Li₄MnCo₃O₈ (R3̄m), -1% (0001) biaxial strain by DFT-HSE06 → calculated energy gap 0.00 eV
NaSbSeTe (P3m1) by DFT-PBEsol → lattice parameter a 5.002 angstrom, unit cell dimension c 6.179 angstrom, D_calc 4.357 g/cm³, mean nearest-neighbour distance 2.815 angstrom
SnSSe (P3̄m1), +1% (0001) biaxial strain by PBE+D3(BJ) → mean atomic volume 24.3 A^3/atom
ordered Cd₀.₅Zn₀.₅S (Cm), uniaxial strain ∥ [001]: +0.5% by AM05+U → calculated minimum direct band gap 1.640 eV
Ca4PSbO (I4mm) by DFT-PBEsol → electron effective mass 0.24 mₑ
Ge₄TeS₃Se₄ (P3m1) by DFT-PBE → electronic density of states near the Fermi level (within about 0.4 eV) 0.289 states/eV per atom
MgCaCl₄, nanosheet by PW91 (remark: doubtful: it includes the strain energy of another functional's geometry) → formation enthalpy -2.19 eV atom⁻¹
Au by SCAN → mean atomic volume 17.4 A^3/atom [measured: volume = 16.96 Å³/atom (diffraction)]
HfZr3O8 (Amm2), at 10 GPa by HSE06@PBE → calculated minimum direct band gap 6.281 eV
NbHg₆ (Fm3̄m) by BLYP → electronic density of states near the Fermi level (within about 0.2 eV) 0.868 states/eV per atom
cubic GaN, uniaxial strain ∥ [111]: +0.5% by Stillinger-Weber (force field) → mean atomic volume 11.5 A^3/atom [measured: unstrained GaN (P63mc): volume = 11.52 Å³/atom (diffraction)]
Sn4S5Se3 (Pm), Pm order with 33% unlike pairs by r²SCAN+D3(BJ) → D_calc 4.979 g/cm³, mean nearest-neighbour distance 2.609 angstrom, lattice parameter a 6.443 angstrom, lattice constant b 3.723 angstrom, unit cell dimension c 12.12 angstrom, lattice parameter β (conventional cell) 90.02 degrees